First-principles data

Formula	Symmetry	Case	observed	Method	Result
RhPtCu2Te8	#12	-	-	HSE06	density of states within about 0.4 eV of the Fermi energy 0.313 states/eV per atom; highest Γ-point phonon frequency of the simulation cell 217.9 cm⁻¹
AgRhO2	#194	at the lattice parameters of AuRhO2	unstrained AgRhO2 (R-3m): band gap = 1.7 eV (powder, diffuse reflectance)	LDA+U	calculated band-gap energy 0.43 eV
Ba2Mg2SiGe	#26	-	-	WC	heat of formation -0.54 eV per atom
HfW5Ga2	#115	-	-	PET-OMat-S (machine-learned potential)	heat of formation 0.08 eV per atom
Ti5S2Se6Te2	P3m1	+2% biaxial strain in the (0001) plane, other dimensions held	-	r²SCAN+rVV10	min. optical phonon freq. at Γ (imag. as negative) 14.39 cm⁻¹
InGaAl3N5	R3m	-	-	PET-OMAD-S (machine-learned potential)	c44 78.00 GPa; Poisson's ratio (Hill) 0.277; empirical-model Hv 13.87 GPa; polycrystalline longitudinal sound velocity 7.882 km/s; aggregate shear-wave velocity VS 4.375 km/s; Debye temperature (elastic) 640.7 K
HfTaWMo	Pm	-	-	PET-OMat-S (machine-learned potential)	G_Hill 54.93 GPa; polycrystalline Young's modulus (Hill) 150.2 GPa; Poisson's ratio (Hill) 0.368; polycrystalline longitudinal sound velocity 4.186 km/s; aggregate shear-wave velocity VS 1.915 km/s; Debye temperature (elastic) 246.5 K
GaB2P3	#156	-	-	HSE06	electron band mass 0.32 m0